Simulation summary

With MACE-MPA-0 (machine-learned potential), we obtain for hexagonal Fe4HgPb (space group P-6m2, no. 187) a cell volume per atom of 15.6 Å³/atom.
With PBE, we obtain for CuAu-ordered InGaSb2 (space group P-4m2) (+2.4% uniaxial strain along [100]) a cell volume per atom of 34.1 Å³/atom.
With CHGNet 0.3.0 (machine-learned potential), we obtain for InSb-I a cell volume per atom of 36.6 Å³/atom. In experiments on InSb (F-43m), the volume is 34.12 Å³/atom (diffraction).
With PET-OMAD-S (machine-learned potential), we obtain for tetragonal ordered InSb0.5As0.5 (space group P-4m2, no. 115) a cell volume per atom of 31.4 Å³/atom.
Calculations on α-BiFeO3 (at 3 gigapascals) with PBE yield a cell volume per atom of 12.5 Å³/atom. In the lab, BiFeO3 (R3c) at ambient pressure shows a volume of 12.47 Å³/atom (295 K, diffraction).
Calculations on rhombohedral Cd6As3Bi (space group R-3m, no. 166) with LDA yield a cell volume per atom of 25.2 Å³/atom.
Calculations on WMoO6 (space group P4mm) (at 4.5 GPa) with PBE yield a cell volume per atom of 13.9 Å³/atom.
Calculations on orthorhombic BaHfGe2O7 (space group Imma, no. 74) with PBEsol yield a cell volume per atom of 11.7 Å³/atom.
With PET-MAD-S 1.6 (machine-learned potential), we obtain for InGaSe2 (space group I222) (-2% biaxial strain in the (001) plane) a cell volume per atom of 25.5 Å³/atom.
Calculations on B2 NiMn with PBE yield a cell volume per atom of 12.4 Å³/atom. As measured, it has a volume of 13.23 Å³/atom (diffraction).
With PBE+D3, we obtain for trigonal ordered In0.5Ga0.5P0.5As0.5 (space group P3m1, no. 156) a cell volume per atom of 24.8 Å³/atom.
With PBE, we obtain for orthorhombic Nb5MoN6 (space group Amm2, no. 38) (+2% [010] uniaxial strain) a cell volume per atom of 10.7 Å³/atom.
With PBEsol, we obtain for trigonal LaScO3 (space group P3m1, no. 156) (at 4.5 gigapascals) a cell volume per atom of 13.1 Å³/atom. When LaScO3 (Pnma) at ambient pressure is measured, the volume is 13.31 Å³/atom (diffraction).
Calculations on CdHgSTe (space group Pmm2) (-0.5% biaxial strain in the (001) plane) with PET-MAD-S 1.6 (machine-learned potential) yield a cell volume per atom of 30.1 Å³/atom.
Calculations on monoclinic InAlS3 (space group Cm, no. 8) (-1% [010] uniaxial strain) with CHGNet 0.3.0+D3(BJ) (machine-learned potential) yield a cell volume per atom of 20.2 Å³/atom.
With SevenNet-0 (machine-learned potential), we obtain for CeSb (space group Fm-3m) (+2% biaxial strain in the (001) plane) a cell volume per atom of 33.4 Å³/atom.
With PBEsol, we obtain for tetragonal PbCdGeSe4 (space group I-4, no. 82) a cell volume per atom of 30.3 Å³/atom.
With LDA, we obtain for orthorhombic PtSn4 (space group Ccce, no. 68) (biaxial ε_∥ = -3.6%, (001) plane) a cell volume per atom of 21.7 Å³/atom. Experiment gives unstrained PtSn4 (Ccce) a volume of 23.39 Å³/atom (diffraction).
Calculations on monoclinic PtPdAu2 (space group P2/m, no. 10) (-0.75% [100] uniaxial strain) with PBEsol yield a cell volume per atom of 15.8 Å³/atom.
With PET-MAD-S 1.6 (machine-learned potential), we obtain for hexagonal Mo2ZrN3 (space group P-6m2, no. 187) a cell volume per atom of 10.6 Å³/atom.
Calculations on hexagonal NiCu (space group P-6m2, no. 187) with PBEsol yield a cell volume per atom of 10.8 Å³/atom.
Calculations on monoclinic ordered Cd0.5Zn0.5S0.75Se0.25 (space group Cm, no. 8) with Stillinger-Weber (force field) yield a cell volume per atom of 23.0 Å³/atom.
With PBE, we obtain for tetragonal Li4BaN2 (space group I41/amd, no. 141) a cell volume per atom of 15.2 Å³/atom.
Calculations on monoclinic ordered Sn0.25Ge0.25Si0.5O2 (space group C2/m, no. 12) with PET-MAD-S 1.6 (machine-learned potential) yield a cell volume per atom of 9.2 Å³/atom.